| crystal | space group | system | theory | result | experiment |
|---|---|---|---|---|---|
| Cs1 F6 Mn1 Zn1 | Imma, No. 74 | - | PBE+U | largest spin moment on one atom 3.830 μB | - |
| Al1 Au1 Fe1 Mn1 | F-43m, No. 216 | - | hybrid DFT (HSE06) | largest spin moment on one atom 3.814 μB | - |
| Br4 Ni1 Sn1 | - | two-dimensional structure | WC | largest spin moment on one atom 1.397 μB | - |
| Al8 Ga8 Ir7 V6 | I4mm, No. 107 | - | DFT-PBE | largest spin moment on one atom 1.880 μB | - |
| Cl2 I2 Mn1 Ni1 | Cm, No. 8 | +1.6% [001] uniaxial strain | DFT (LDA) | largest spin moment on one atom 4.363 μB; energy relative to the unstrained cell 1.110 meV/atom; uniaxial stress, positive in tension 0.963 GPa | - |
| Co3 Ge5 K2 O14 | P-1, No. 2 | - | DFT (r2SCAN) | largest spin moment on one atom 2.680 μB | - |
| EuHg2O2F2 | P4/mbm | - | PBE+U | largest spin moment on one atom 6.670 μB | - |
| Mn1 Na1 O2 | P-1, No. 2 | - | HSE03 | largest spin moment on one atom 3.297 μB | ordered moment = 2.92 μB (for Mn, neutron powder diffraction) |
| Br4 Pa1 | I4<sub>1</sub>/amd, No. 141 | - | r2SCANh+D4 | largest spin moment on one atom 0.956 μB | - |
| VSeTe | - | sheet, -1% biaxial strain in its plane | DFT-PBE | largest spin moment on one atom 1.042 μB; energy relative to the unstrained cell 2.175 meV/atom; mean in-plane stress, positive in tension -0.964 N/m | - |
| Ba3Fe2O6 | I4/mmm | - | DFT (r2SCAN) | largest spin moment on one atom 3.880 μB | - |
| CoNiBr4 | - | sheet | DFT-PBE | largest spin moment on one atom 2.413 μB | - |